Calculated properties

| Compound | Space group | Case | Functional | Remark | Result | experiment |
|---|---|---|---|---|---|---|
| orthorhombic SrY₃Si₄ | Cmcm, #63 | - | r2SCAN+rVV10 | - | bulk modulus 81 GPa | - |
| tetragonal magnesium orthogermanate (Mg₂GeO₄) | P4₁22, #91 | - | DFT (r2SCAN) | - | calculated least direct gap 4.60 eV | Mg2GeO4 (spinel, Fd-3m): optical gap 5.1 eV (film, spectroscopic ellipsometry) |
| monoclinic KSbO₂ | C2/c, #15 | - | r2SCAN+rVV10 | - | density 4.43 g/cm³; energy above competing phases -34 meV/atom; cohesive energy 4.05 eV/atom | - |
| NaMg4Ta4WRu2 | P4/mmm | - | DFT (PBEsol) | - | energy of formation -0.13 eV per atom | - |
| (1 1 1)-oriented pyrite-type osmium disulfide surface | Pa-3, #205 | - | DFT (r2SCAN) | - | surface energy 1.82 J/m² | - |
| hexagonal Y₃Sc₂Ge₃ | P6₃/mcm, #193 | - | DFT (r2SCAN) | - | volume 23.0 Å³ per atom | - |
| (0 0 1)-oriented monoclinic NaSi₃BO₈ surface | P2₁, #4 | - | r2SCAN+rVV10 | - | semilocal ionisation energy 7.93 eV; semilocal electron affinity 1.85 eV | - |
| tetragonal Cs₂RbLi₂Te₂ | I4/mmm, #139 | - | r2SCAN+rVV10 | - | bulk modulus 10 GPa | - |
| (3 1 2)-oriented monoclinic ordered Lu₆Zr₅Ge₀.₅Si₀.₅O₂₁ surface | Cm, #8 | - | DFT (r2SCAN) | - | surface energy 1.13 J/m² | - |
| hexagonal BeGeO₃ | P6₃cm, #185 | - | DFT (r2SCAN) | - | electrons' distance to the next band at their edge 0.87 eV; holes' least distance to the next band, among the states near their edge 0.00 eV; hole mass in the lightest direction 3.75 mₑ; hole mass in the heaviest direction 6.27 mₑ; distance from the holes' edge to the other spin's 0.00 eV; holes' distance to the next band at their edge 0.12 eV | - |
| minium (red lead) | - | - | HSE06 with spin-orbit coupling | - | excess of the least direct gap over the band gap by HSE06 with spin-orbit coupling 0.04 eV; narrowing of HSE06's band gap by spin-orbit coupling 0.06 eV | - |
| trigonal Ca₇ZnMn₈Te₈O₄₈ | P312, #149 | - | r2SCAN+U | - | energy of formation -1.98 eV per atom | - |
| monoclinic LiZnGaSi₃S₃ | C2/m, #12 | - | r2SCAN+rVV10 | - | mean surface energy of the equilibrium shape 0.60 J/m²; share of the equilibrium shape on its main form of face 60 %; flatness of the equilibrium shape 2.87; elongation of the equilibrium shape 1.07; sphericity of the equilibrium shape 0.74; formation energy of a 5 nm particle -0.586 eV per atom | - |
| Mg2Nb2CSe2Cl2 | P-3m1 | (0001) surface | r2SCAN+rVV10 | - | surface energy 0.12 J/m² | - |
| tetragonal La₃O₄I | P4/mmm, #123 | - | DFT (r2SCAN) | - | calculated least direct gap 3.32 eV | - |
| lead-zinc melilite (Pb₂ZnSi₂O₇) | - | (0 0 1) surface | DFT (r2SCAN) | - | adsorption energy of H2O -0.62 eV | - |
| tetragonal Fe₂MnAl | I4/mmm, #139 | - | DFT (r2SCAN) | - | density 6.35 g/cm³; energy above competing phases 85 meV/atom; cohesive energy 4.14 eV/atom; states at Fermi level 0.73 per eV per atom | - |
| monoclinic Fe₂O(NO₃)₄ | C2, #5 | - | r2SCAN+U+rVV10 | - | largest atomic moment 3.69 μB; magnetisation 0.00 T; lead of parallel spins over the best other order -174 meV per magnetic atom | - |
| (1 1 0)-oriented orthorhombic MgBeSe₂ surface | Pna2₁, #33 | - | r2SCAN+rVV10 | - | ionization potential 6.63 eV | - |
| rhombohedral PrRhS₃ | R-3, #148 | - | DFT (r2SCAN) | - | energy of formation -1.27 eV per atom | - |
| L10 NiPt | P4/mmm, #123 | - | DFT (r2SCAN) | - | largest atomic moment 0.97 μB; magnetisation 0.57 T; size of the spin polarisation at Fermi level 61 %; lead of parallel spins over the best other order 37 meV per magnetic atom | Ni0.5Pt0.5 (alloy, Fm-3m): ordered moment 0.28 μB (for Ni, magnetic diffuse neutron scattering); NiPt (disordered, Fm-3m): saturation moment per atom 0.25 μB (disordered, vibrating sample magnetometer) |
| tetragonal AgCdBeAlS₄ | I-4, #82 | Pd(Ag) center | r2SCAN+rVV10, against HSE06's band edges | - | defect's donor level, below the conduction-band bottom 2.43 eV; defect's acceptor level, above the valence-band top 2.14 eV; defect's deepest level, from the nearer band edge 1.01 eV; peak energy of the acceptor's emission 1.73 eV; defect's classical barrier to capture 1.80 eV | - |
| trigonal Mn₂CoAs₃ | P-3m1, #164 | - | DFT (r2SCAN) | - | net moment 1.33 μB per atom | - |
| LiRhCdSn | F-43m | (110) surface | DFT (r2SCAN) | on (110), next to Rh | barrier to splitting adsorbed H2 in r2SCAN 0.01 eV; transition-state energy for splitting H2 in r2SCAN -0.27 eV; energy of H2's fragments side by side in r2SCAN -0.50 eV | - |
| orthorhombic thallium(I) oxide (Tl₂O) | Immm, #71 | - | DFT (r2SCAN) | - | calculated band gap 0.50 eV | - |
| Cs2Ca2BiSb | P4mm | - | r2SCAN with spin-orbit coupling | - | share of Rashba's pattern in the conduction edge's spins in r2SCAN 0.00 %; valley splitting of the valence edge in r2SCAN 0.000 meV | - |
| Ge3Si5 | P-3m1 | - | r2SCAN+rVV10 | - | shear modulus 63 GPa; Young's modulus 154 GPa | - |
| GaTaF6 | R-3 | - | hybrid DFT (HSE06) | - | calculated band gap 5.76 eV | - |
| monoclinic Cs₃ZnVSe₅ | C2/m, #12 | - | r2SCAN+rVV10 | - | net moment 0.00 μB per atom | - |
| triclinic CdIn₁₀SnTe₁₂Se₆ | P1, #1 | - | r2SCAN+rVV10 | - | volume 33.8 Å³ per atom | - |
| WRu | C2/m | - | DFT (r2SCAN) | - | net moment 0.00 μB per atom | - |
| HfRu4Ge2 | P42/mnm | - | DFT (r2SCAN) | - | energy of formation -0.28 eV per atom | - |